DFT results

Mo4N3 in I4/mmm, #139, at 4 GPa / r2SCAN meta-GGA / electronic density of states near the Fermi level (within about 0.2 eV) 0.898 states/eV per atom
Sr2FeO3Cl in P4/nmm, #129, uniaxial strain ∥ [110]: +1.5% / GGA-PBEsol (remark: doubtful) / electronic density of states near the Fermi level (within about 0.4 eV) 0.272 states/eV per atom / spin polarisation near the Fermi level -55.90 %
Pd5PbGe in R3m, #160 / GGA-PBE / E_form -0.2 eV atom⁻¹
Zn6WTeN8 in Pm, #6, under uniaxial strain of +2.4% in the [001] direction, other dimensions fixed / HSE06@PBE / computed min. direct gap 2.568 eV
TiMoN2 in P-3m1 / GGA-PBE / mean atomic volume 10 Å^3/atom
HfNb3N4 in Pmm2, #25, -0.75% biaxial strain parallel to (010) / PET-MAD-S 1.6 (machine-learned potential) / mean atomic volume 11 Å^3/atom
La2CoNiSe6 in R-3, #148 / GGA-PBE / computed band-gap energy 0.0 eV
rutile GeO2 in P42/mnm, #136, uniaxial strain ∥ [110]: -0.75% / rigid-ion Morse (force field) / energy difference ΔE with respect to the unstrained lattice 0.748 meV/atom / axial stress under uniaxial loading (tensile positive) -3.419 GPa
NbReB in Fmmm, #69 / GGA-PBEsol / electronic density of states near the Fermi level (within about 0.2 eV) 0.660 states/eV per atom
Y2PdInGe4 in P4/mmm / GGA-PBE (remark: without LO-TO splitting) / highest phonon wavenumber at q = 0 (without LO–TO splitting) 206 cm⁻¹
α-Ga2O3 in R-3c, #167, at 1.5 GPa / GFN1-xTB (tight binding) / mean atomic volume 10 Å^3/atom [expt.: Ga2O3 (C2/m) at ambient pressure: volume 10.44 Å³/atom (273 K, diffraction)]
Ga2AlP3 in Cmc21, #36, Cmc21-ordered, unlike-pair fraction 44% / GGA-PBE / computed band-gap energy 1.5 eV
Sn2PtS6 in P-3m1 / HSE06 hybrid DFT / computed band-gap energy 1.4 eV
4H-Ge in P63/mmc, +1% biaxial strain in the (0001) plane / r2SCAN meta-GGA (remark: without LO-TO splitting) / highest phonon wavenumber at q = 0 (without LO–TO splitting) 292 cm⁻¹ [expt.: unstrained Ge (Fd-3m): highest zone-centre phonon 301 cm⁻¹ (Raman spectroscopy)]
GaSbO4 in P3121, #152 / DFT-LDA (remark: doubtful) / hole eff. mass (directional harmonic avg.) 6.406 m0
Pd3Ni3GeSi2 in P-6, #174, -2% biaxial strain parallel to (0001) / WC / mean atomic volume 13 Å^3/atom
PtPd3Si4 in R3 / MACE-MPA-0 (machine-learned potential) / lowest optical-branch frequency at the BZ center (negative for an imaginary mode) 72.20 cm⁻¹
BaCdBiF in P4/nmm, #129, uniaxial strain ∥ [001]: +2% / r2SCAN meta-GGA / computed band-gap energy 0.6 eV
VSnTe4 in P2/m, #10 / r2SCAN meta-GGA (remark: not the ground state) / net spin moment 0.2 Bohr magnetons per atom
Mg2GeO2Se2 in Cm, #8 / GGA-PBEsol / electron effective mass m* 0.27 m0
InGaAl2O6 in Cm, #8, under +1.5% shear between [001] and [010] / GGA-PBEsol / electron effective mass m* 0.29 m0
cubic SrTiO3 in Pm-3m, -1.2% uniaxial strain along [110] / GW (G0W0 from LDA) / computed min. direct gap 3.703 eV [expt.: unstrained SrTiO3 (perovskite, Pm-3m): smallest direct gap 3.75 eV (ellipsometry)]
MgSc in R-3m, #166 / DFT-LDA / electronic density of states near the Fermi level (within about 0.4 eV) 1.111 states/eV per atom
B2NP in R3m, #160, +2% biaxial strain parallel to (0001) / GGA-PBE / lowest optical-branch frequency at the BZ center (negative for an imaginary mode) 299.1 cm⁻¹
LiInO2 in P-6m2, #187 / HSE06@PBE / computed band-gap energy 2.0 eV [expt.: LiInO2 (tetragonal, I41/amd): band gap 4.0 eV (powder, UV-vis diffuse reflectance)]
LaIrPb3 in I4mm, #107 / GGA-PBE / lowest optical-branch frequency at the BZ center (negative for an imaginary mode) 40.50 cm⁻¹
PbGa4 in P4/nbm / GGA-PBEsol / E_form 0.1 eV atom⁻¹
AlVC2 in P3m1, #156 / PET-OMat-S (machine-learned potential) / C44 69.68 GPa
HfWCN in R3m, #160, at 5 GPa / GGA-PBE / electronic density of states near the Fermi level (within about 0.2 eV) 0.307 states/eV per atom / average electron speed at the Fermi level 6.516 10⁵ m/s
Ba2SrTi3O9 in Pmm2, +1% uniaxial strain along [100] / rigid-ion Morse (force field) (remark: doubtful) / mean atomic volume 13 Å^3/atom
Pb2SnS2Se in Imm2, #44 / DFT-LDA / E_form -0.5 eV atom⁻¹
TiS in Cmcm, #63 / GGA-PBE / calculated density 4.465 g/cm^3 / average nearest-neighbor distance 2.480 Å / a-axis length 3.256 Å / lattice parameter b 5.645 Å / length of lattice vector c 6.470 Å / ⟨dNN⟩ (Ti site, 6-fold coordination) 2.481 Å [expt.: TiS (P63/mmc): density 4.46 g/cm³]